When SrCdAsI (R-3m) (+1% biaxial strain in the (0001) plane) is calculated with CAM-B3LYP (remark: doubtful: the k-mesh, or the interpolation on it, may be too coarse), the theoretical energy band gap is 4.25 eV.

When NiZnAs (nickel zinc arsenide) (P4/nmm, #129) is calculated with SevenNet-l3i5 (machine-learned potential), the G_Hill is 17.83 GPa, the Young's modulus E in the Hill approximation is 50.37 GPa, the stiffness matrix element C11 is 127.2 GPa, the stiffness matrix element C12 is 68.68 GPa, the stiffness matrix element C13 is 76.35 GPa and the stiffness matrix element C33 is 182.2 GPa.

When Al3Ir3TiHf2Mg3 (Imm2, #44) is calculated with DFT-HSE06, the theoretical E_g (direct) is 1.795 eV.

We ran GW (G0W0@HSE06) on BaPdO3 (P63mc) (+1.2% uniaxial strain along [11-20]) and found that its theoretical E_g (direct) is 4.116 eV.

We ran GFN1-xTB (tight binding) on ordered Al0.8In0.2P0.8Sb0.2 (I-4, #82) and found that its compression modulus is 73 GPa.

We ran HISS on Ba2Al6BiSb (barium aluminum bismuth antimonide) (Amm2, #38) and found that its mean atomic volume is 26.1 Å³ per atom.

We ran DFT-r2SCAN on InAsO4 (I-4, #82) and found that its formation energy per atom is -1.48 eV atom⁻¹. In the lab, InAsO4 (phase not stated) shows a formation enthalpy of -233.8 kcal/mol, or -1.69 eV/atom (298 K).

We ran DFT-r2SCAN on Au3Ag2Sn (R32) and found that its density of states within about 0.2 eV of the Fermi energy is 0.244 states/eV per atom, its intraband plasma frequency ω_p (isotropic average) is 5.583 eV, its Drude ħω_p (ab-plane component) is 5.634 eV, its c-axis unscreened plasma energy is 5.480 eV, its (ρλ)_avg over directions is 15.08 10⁻¹⁶ Ω m² and its in-plane ρλ product is 14.12 10⁻¹⁶ Ω m².

We ran HSEsol on infinite-layer NiLaO2 (-0.8% biaxial strain in the (001) plane) (remark: doubtful; without LO-TO splitting) and found that its top zone-centre optical mode is 599 cm^-1.

We ran PBEsol+DMFT on PtNi3Al4 intermetallic (Im-3m, #229) and found that its highest long-lived on-site d-electron moment in the paramagnetic (PM) phase is 0.052 Bohr magnetons, its instantaneous d-shell moment (maximum over sites) is 0.935 Bohr magnetons and its mass enhancement m*/m is 1.143.

When SrCa2Te3 (strontium calcium telluride) (P-3m1, #164) is calculated with DFT-HSE06, the theoretical E_g (direct) is 3.373 eV and the harmonic average of the effective mass of holes over crystal directions is 0.338 m_e.

When TiAu5 intermetallic (Cmmm, #65) (at 5 GPa) is calculated with HSEsol, the density of states within about 0.2 eV of the Fermi energy is 0.338 states/eV per atom, the spin polarization ratio near the Fermi energy is 7.57 % and the maximum local spin moment is 0.894 Bohr magnetons.

We ran DFT-HSE06 on Na2SrBiF (sodium strontium bismuth fluoride) (P4/mmm, #123) and found that its formation energy per atom is -1.61 eV atom⁻¹.

We ran DFT-r2SCAN on ordered SnSe0.8Te0.2 (R-3m, #166) and found that its volumetric mass density is 6.108 g/cm3, its average nearest-neighbor distance is 3.030 angstrom, its lattice parameter a is 4.309 angstrom, its unit-cell edge length c is 52.61 angstrom and its mean Sn-site bond distance (CN = 6) is 3.044 angstrom.

When rocksalt SnTe (-0.75% uniaxial strain along [001]) is calculated with DFT-PBEsol (remark: doubtful), the min. optical phonon freq. at Γ (imag. as negative) is 27.23 cm^-1.

When AuAg3 intermetallic (Fmmm, #69) is calculated with DFT-HSE06, the mean atomic volume is 17.6 Å³ per atom.

We ran PET-OMAD-S (machine-learned potential) on ZrGaGe2 (I4/mmm) and found that its min. optical phonon freq. at Γ (imag. as negative) is 97.48 cm^-1.

We ran mBEEF on ordered Cd0.25Hg0.75Se (Pm-3m, #221) (remark: doubtful: the cell and its end members may not have kept one structure) and found that its ΔE_mix vs. Fm-3m CdSe and Fm-3m HgSe is 1.822 meV per atom.

When NaBiS2 (R3m) is calculated with DFT-HSE06, the theoretical E_g (direct) is 2.276 eV. In the lab, NaBiS2 (alloy, Fm-3m) shows a band gap of 1.4 eV (nanostructure, optical absorption).

We ran WC on ordered Mg0.4Cd0.6Te (I-4m2, #119) (+1.6% uniaxial strain along [100]) and found that its mean atomic volume is 33.8 Å³ per atom.

We ran DFT-r2SCAN on Pd2AuIn2 intermetallic (P3m1, #156) and found that its basal-plane resistivity due to electron-phonon scattering at 300 K is 9.286 uOhm cm, its c-axis ρ_e-ph at 300 K is 21.46 uOhm cm, its dimensionless electron–phonon coupling λ_el-ph is 0.425 and its electronic mean free path at T = 300 K is 10.24 nm.

We ran DFT-PBEsol on TiRuNiAl (F-43m) (remark: without LO-TO splitting) and found that its top zone-centre optical mode is 327 cm^-1.

We ran DFT-r2SCAN on ZrO2 (P42/nmc) (at 15 GPa) and found that its theoretical E_g (direct) is 4.745 eV. Experiment gives ZrO2 (tetragonal, P42/nmc) a smallest direct gap of 5.87 eV (film, nanostructure, 5 nm layers in Al2O3 nanolaminate, Al2O3 absorption subtracted, optical transmission and reflection).

When Ba2TcH7 (barium technetium hydride) (Cm, #8) (+2.25% shear strain between [001] and [010]) is calculated with optB88-vdW, the theoretical energy band gap is 1.48 eV.